Computed values

Q: What does HSEsol give for LuFe2O4 (space group R-3m) (FM spin arrangement)?
A: The largest spin moment on one atom is 3.721 μB.

Task: estimate the PBE+U result for EuPt2B (space group P6_222).
Answer: largest spin moment on one atom 6.680 μB

Q: What does PBE give for MgMnSn2H6 (space group Amm2) (remark: doubtful)?
A: The largest spin moment on one atom is 2.581 μB.

Q: What does PBE give for grattarolaite (Fe3PO7) ((0001) biaxial strain, ε = -2.25%) (remark: not the ground state)?
A: The largest spin moment on one atom is 3.956 μB.
Experiment gives unstrained Fe3PO7 (rhombohedral, R3m) an ordered moment of 4.14 μB (for Fe, neutron powder diffraction).